Computed values

GGA-PBEsol run on CuAl7 (No. 69) finished: average volume per atom = 15 Å³/atom
GGA-PBEsol run on La2Rh3Ge (No. 166), ε_biax = -4.5% in the (0001) plane finished: average volume per atom = 17 Å³/atom
HSE run on CuAsS (No. 164) finished: average volume per atom = 20 Å³/atom [experiment: CuAsS (Pnma): volume 19.35 Å³/atom (298 K, diffraction)]
PET-MAD-S 1.6 (machine-learned potential) run on Ra2MgF6 (I4/mmm) finished: average volume per atom = 17 Å³/atom